First-principles data

The (110) surface of Ba3Ga2N4 (space group Pnna) was studied in DFT (r2SCAN), where its E_surf equals 0.8 J m⁻².
In the lab, NbRh (P4/mmm) shows a volume of 15.38 Å³/atom (diffraction). Within DFT (r2SCAN), NbRh (space group P4/mmm) is found to have a cell volume per atom of 16 Å^3/atom.
Zr3SnO8 (space group P1) was studied in DFT (r2SCAN), where its mass density equals 6.07 g/cm^3 and its E_coh equals 6.83 eV/atom.
Within DFT (r2SCAN), the BaCu4S4 (130) surface (space group I4/m) is found to have an E_surf of 0.4 J m⁻².